Calculated properties

SnSb$_{2}$Te$_{4}$ in R$\bar{3}$m, #166, freestanding sheet, number of layers: 2
functional: rev-vdW-DF2
calculated smallest direct gap: 0.343 eV

silicon(IV) sulfide (SiS$_{2}$), (110) thin film, ≈10-Å-thick layer
functional: HSE06@PBE
calculated smallest direct gap: 3.603 eV

alpha-stannous sulfide (010), film 4.0 angstroms in thickness
functional: PBEsol
calculated smallest direct gap: 1.363 eV
experimental value: bulk SnS (alpha-SnS, orthorhombic Pnma): smallest direct gap 1.39 eV (single crystal, 27 K, spectroscopic ellipsometry)

thortveitite-type cadmium diarsenate (110), film 16.7 angstroms in thickness
functional: PBE+D3
calculated smallest direct gap: 1.990 eV